Within r²SCAN, the neutral Ca vacancy (site 2 of 2) in monoclinic BaCa4Te5 (space group C2/m) (simulation box of 30 atoms) (remark: doubtful: the moment doesn't fit the electron count, so bands are partly filled on this k-mesh) is found to have a computed maximum gap around the Fermi energy of 1.924 eV and a computed energy of the lowest unoccupied state relative to the highest occupied state of 0.000 eV.

Within r²SCAN, an As atom occupying a Se lattice site in trigonal TaPtSe2Te2 (space group P-3m1) (1/8 substitution) is found to have a density of electronic states g(E) within roughly 0.4 eV on either side of the Fermi level of 0.362 states/eV per atom.

A Zn atom occupying an Al lattice site (next to 8 Al and 3 Mn) in rhombohedral Mn5Al8 (space group R3m) (1/16 substitution) was studied in PBEsol+DMFT, where its largest long-lived d-shell local moment in the paramagnetic state equals 1.154 μ_B and its largest instantaneous d-shell magnetic moment equals 2.252 μ_B.

A 2D sheet of monoclinic MnSnSe4 (space group C2/m) (2 monolayers) was studied in optB86b-vdW, where its net spin moment equals 0.48 μ_B/atom.

The (001) surface of orthorhombic Ti2ZnO (space group Cmcm) (10.3 Å thick film) was studied in r²SCAN, where its density of electronic states g(E) within roughly 0.2 eV on either side of the Fermi level equals 0.637 states/eV per atom.

Within SG4, tetragonal Ba5Mg4Ga (space group P4/mmm) (remark: doubtful: it includes the strain energy of another functional's geometry) is found to have a formation energy per atom of -0.10 eV/atom.

monoclinic HfZr3Co4Zn4 (space group Cm) was studied in vdW-DF2 (remark: doubtful: it includes the strain energy of another functional's geometry), where its alloy formation enthalpy from the Cmcm parent compounds ZrCoZn and HfCoZn equals 0.294 meV/atom.

Within MACE-MPA-0 (machine-learned potential), a Nb atom occupying a Sc lattice site (14-fold site) in orthorhombic Mg5Sc3 (space group Cmmm) (1/12 substitution) is found to have a ΔE_sub of 1.13 eV.

A neutral Sb-on-S antisite (next to 1 Cu and 1 S) in Rb2Ba3Cu2Sb2S10 (space group C2/m) (38-atom cell) was studied in r²SCAN+D3(BJ)-ATM, where its net magnetic moment of the simulation cell (spin only) equals 1 μ_B and its maximum site-projected spin moment equals 0.218 μ_B.

Within r²SCAN+rVV10, the (001) surface of alpha-cristobalite SiO2 (space group P41212) (8.8 Å thick film) is found to have a computed direct gap E_g,dir of 4.261 eV. When bulk SiO2 (P42/mnm) is measured, the optical gap is 8.75 eV (single crystal, 290 K, optical absorption threshold).

The (100) surface of tetragonal HfPtPdCu (space group I-4m2) (9.9 Å thick film) was studied in SOGGA (remark: doubtful: it includes the strain energy of another functional's geometry), where its surface energy γ equals 2.49 J m-2.

Cs2PtBi2 (space group Cmcm) was studied in LDA (remark: doubtful: it includes the strain energy of another functional's geometry), where its formation energy per atom equals -0.37 eV/atom.

The (11-20) surface of Nb3VGa2C2 (space group P3m1) (6.1 Å film) was studied in HSE, where its computed energy band gap equals 0.00 eV.

tetragonal LaRhPtAl2 (space group P4/nmm) was studied in PET-MAD-S 1.6 (machine-learned potential), where its formation energy per atom equals -1.14 eV/atom.

A Cl atom occupying a Se lattice site (site 7 of 7) in a sheet of Sn4SSe7 (1/21 substitution) was studied in GGA-PBEsol (remark: doubtful), where its work function φ equals 5.09 eV.

Within r²SCAN+D3(BJ), a 2D sheet of monoclinic ZrSnS3Se (space group Cm) (1L nanosheet) is found to have a formation energy per atom of -1.05 eV/atom.

The (10-10) surface of Mg2LaAu4Zn (space group R-3m) (6.5 Å film) was studied in HSE, where its work function φ equals 3.47 eV.

Within r²SCAN, a Ga atom occupying a Mn lattice site in tetragonal RbK2Mn2F7 (space group I4/mmm) (1/4 substitution) (remark: not the ground state; doubtful) is found to have a ΔE_sub of 2.47 eV.

triclinic Lu2ScCuO6 (space group P-1) was studied in MACE-MPA-0+D3(BJ) (machine-learned potential), where its volume equals 11.7 Å³ per atom.

An In atom occupying a Zn lattice site in cubic Sc2ZnO4 (space group Fd-3m) (1/4 substitution) was studied in r²SCAN, where its ΔE_sub equals 1.52 eV.

Within r²SCAN+rVV10+SOC, a 2D sheet of orthorhombic InSbTe3 (space group Pnma) (4 monolayers) is found to have a computed direct gap E_g,dir of 0.802 eV.

Within HSE, trigonal Mg6PtAg2 (space group P-3m1) is found to have a computed energy band gap of 0.00 eV.

Within r²SCAN, the neutral Te vacancy in tetragonal K2BeGeTe4 (space group I-4) (32-atom supercell, referenced to the pure elements) is found to have a formation energy E_f of 1.20 eV.

Within r²SCAN, the neutral Hf vacancy in monoclinic Ba2HfSe4 (space group P21/m) (28-atom supercell, referenced to the pure elements) is found to have a formation energy E_f of 6.01 eV.

Within HISS, the (010) surface of monoclinic Al5P4As (space group Cm) (3.9 Å thick film) is found to have an IP of 6.76 eV.

A neutral native Ir interstitial in orthorhombic Mg4La2IrCu (space group Amm2) (simulation box of 24 atoms) was studied in r²SCAN+D3(BJ), where its density of electronic states g(E) within roughly 0.4 eV on either side of the Fermi level equals 0.529 states/eV per atom.

Mg substituting for Zn in ZnIn7 (space group Fm-3m) (1 in 4) was studied in GGA-PBEsol (remark: doubtful), where its density of electronic states g(E) within roughly 0.4 eV on either side of the Fermi level equals 0.530 states/eV per atom.

Within HISS+SOC, the (001) surface of orthorhombic Zr2MoSi6 (space group C222) (13.4 Å thick film) is found to have a density of electronic states g(E) within roughly 0.2 eV on either side of the Fermi level of 0.262 states/eV per atom.

Within HISS, the (110) surface of monoclinic TaW2Mo8 (space group C2/m) (12.4 Å thick film) is found to have a work function φ of 3.99 eV.

monoclinic RuAsSe (space group P21) was studied in GGA-PBEsol, where its volume equals 17.3 Å³ per atom.

Within SevenNet-l3i5 (machine-learned potential), trigonal PdPtGe (space group P3m1) (remark: doubtful: it relaxed to a cell whose proportions differ from the given one's by over 8%; without LO-TO splitting) is found to have a highest optical phonon frequency at Γ of 211 cm-1.

Within MS-PBEl, tetragonal Y4Cd2MgZnAs4O4 (space group I-42m) (remark: doubtful: it includes the strain energy of another functional's geometry) is found to have an alloy formation enthalpy from the P-4m2 parent compounds Y2CdZnAs2O2 and Y2CdMgAs2O2 of 1.806 meV/atom.